Simulation summary

α-quartz SiO₂, (0001)-plane biaxial strain: -3% by PBEsol+D3(BJ) → calculated band gap Eg 5.90 eV; vs measured: unstrained SiO2 (quartz, P3121): band gap 9.0 eV (approximate)
intermetallic W₂Mo₅ [C2/m, No. 12] by WC → calculated band gap Eg 0.00 eV
MnCoNi2 [Pmmm], +1.5% biaxial strain in the (010) plane by PBEsol → calculated band gap Eg 0.00 eV
HfO₂ (hafnium oxide) [P4₂/nmc, No. 137] by GW (G0W0 from PBE) → calculated band gap Eg 6.28 eV; vs measured: HfO2 (P21/c): band gap 5.9 eV
PbTiO₄ (lead titanium oxide) [Cmmm, No. 65] by HSE06 → calculated band gap Eg 2.35 eV
SbSeS [C2/m, No. 12], at 1 GPa by PBE+D3(BJ) → calculated band gap Eg 0.56 eV
Pb₂ScTaO₆ (lead scandium tantalum oxide) [P4/mmm, No. 123] by SCAN → calculated band gap Eg 2.39 eV
wurtzite ZnS [P63mc] by HSE06@PBE → calculated band gap Eg 3.37 eV; vs measured: band gap 3.91 eV (2H, 2 K, gap at Gamma)
ordered Hf₀.₅Ti₀.₅Si [P2₁/m, No. 11] by r2SCAN+SOC → calculated band gap Eg 0.00 eV
GaTaCl₈ (gallium tantalum chloride) [P2, No. 3], with the lattice vectors of InTaCl₈ by PBEsol0 → calculated band gap Eg 4.66 eV
Zr4PdPt3Si4 [Pm] by HSE06 → calculated band gap Eg 0.00 eV
BiSbSe₂Te, two-dimensional crystal by HSE06 → calculated band gap Eg 1.23 eV
AlSb (aluminum antimonide) [I4̄m2, No. 119] by HSE06 → calculated band gap Eg 0.00 eV; vs measured: AlSb (zincblende, F-43m): band gap 1.65 eV
La5AlO9 [P3m1] by PBE0@PBE → calculated band gap Eg 4.42 eV
intermetallic NaPt₃Al [P6/mmm, No. 191] by revPBE → calculated band gap Eg 0.00 eV
Hg₂HfSe₄ (mercury hafnium selenide) [I4̄, No. 82] by HSEsol → calculated band gap Eg 1.82 eV
intermetallic Li₂Al [Cmcm, No. 63] by r²SCAN → calculated band gap Eg 0.00 eV
HgAl₂CSi [P3m1, No. 156], at 3 GPa by PBEsol → calculated band gap Eg 0.00 eV
InGaPAs [R3m] by HSE06@PBE → calculated band gap Eg 0.74 eV
SnSe2, sheet by revPBE → calculated band gap Eg 0.85 eV
Sr₂MnNiO₆ (strontium manganese nickel oxide) [P4/mmm, No. 123] by HSEsol → calculated band gap Eg 0.00 eV
ZrFe₆Si₆ (zirconium iron silicide) [Cmmm, No. 65] by LDA → calculated band gap Eg 0.00 eV
YNbO₂Se₂ [P4̄m2, No. 115] by HSE06 → calculated band gap Eg 0.48 eV
Ga₂AlN₃ (gallium aluminum nitride) [P3m1, No. 156] by PW91 → calculated band gap Eg 2.22 eV; vs measured: Ga2AlN3 (alloy, P63mc): band gap 4.09 eV (film, photoluminescence peak)